Computed values

compound & space group & experimental value & theory & V/N [A^3/atom] \\
\hline
KZr$_{30}$Ge$_{6}$Si$_{2}$N$_{10}$Te$_{4}$ & Amm2 & - & r2SCAN meta-GGA & 19.0 \\
Y$_{3}$SnSe$_{2}$ & P$\bar{3}$m1 & - & r2SCAN meta-GGA & 26.2 \\
MgZrS3 & R-3 & - & r2SCAN+rVV10 & 20.9 \\
VS$_{2}$ & P$\bar{3}$m1 & - & rev-vdW-DF2 & 16.7 \\
CaY$_{4}$Sb$_{4}$Te & I4/mmm & - & r2SCAN meta-GGA & 30.4 \\
Zr$_{3}$Ta$_{6}$PbSnC$_{7}$ & P$\bar{3}$m1 & - & r2SCAN meta-GGA & 14.2 \\
In2Si2O7 & P21/c & In2Si2O7 (C2/m): volume 11.89 Å³/atom (300 K, diffraction) & r2SCANh & 11.8 \\
HgGa$_{2}$Se$_{2}$S$_{2}$ & P$\bar{4}$m2 & - & r2SCAN+rVV10 & 24.5 \\
Li$_{6}$WO$_{6}$ & R$\bar{3}$ & - & DFT (PBEsol) & 9.3 \\
KRh2Sb2 & P4/nmm & - & r2SCAN+rVV10 & 22.1 \\
Cu$_{2}$GeTeS$_{2}$ & Imm2 & - & HSE06 hybrid DFT & 21.2 \\
BaAlON & Cmce & - & r2SCAN+rVV10 & 15.8 \\
ScTi$_{8}$N$_{9}$ & I4/mmm & - & r2SCAN meta-GGA & 9.7 \\
Ti2AuGa5 & P4/mmm & - & r2SCAN meta-GGA & 15.7 \\
ordered Hf$_{0.5}$Ti$_{0.5}$N & P6$_{3}$/mmc & - & r2SCAN meta-GGA & 10.5 \\
CdSnTe2 & R3m & - & HSE06+D3 & 33.0 \\
Ca2Ta2C3 & C2/m & - & r2SCAN meta-GGA & 15.2 \\
rock salt LuN & - & volume 13.53 Å³/atom (diffraction) & r2SCAN+rVV10 & 13.2 \\
LiAgZn2Si2O6(OH)2 & P1 & - & r2SCAN+D4 & 10.8 \\
BeHgSi2As4 & I-4 & - & r2SCAN+rVV10 & 21.1 \\
Sc$_{6}$RuTe$_{2}$ & P$\bar{6}$2m & - & DFT-LDA & 20.6 \\
Mn & I$\bar{4}$3m & volume 12.20 Å³/atom (diffraction) & r2SCAN meta-GGA & 14.3 \\
BiCuTe$_{2}$ & Pnma & - & r2SCAN+D4 & 29.9 \\
NaSiO(OH)$_{3}$ & P6$_{3}$ & - & r2SCAN+rVV10 & 9.5 \\
ThTaMoO$_{6}$ & P2$_{1}$/c & - & r2SCAN+U+rVV10 & 13.0 \\
Al$_{2}$WO$_{6}$ & P321 & - & r2SCAN+U & 9.6 \\
GeTa$_{2}$O$_{6}$ & C2/c & - & r2SCAN meta-GGA & 12.6 \\
Sc$_{3}$In$_{2}$N$_{2}$ & P$\bar{3}$m1 & - & r2SCAN meta-GGA & 16.2 \\
GaS$_{2}$ & Pmm2 & - & optB86b-vdW & 25.1 \\
Cd$_{3}$GeAs$_{2}$S$_{2}$ & I$\bar{4}$m2 & - & r2SCAN meta-GGA & 25.3 \\
SrTi2N3 & Immm & - & DFT (PBEsol) & 12.2 \\
K$_{2}$ZnS$_{2}$ & Ibam & - & r2SCAN meta-GGA & 26.2 \\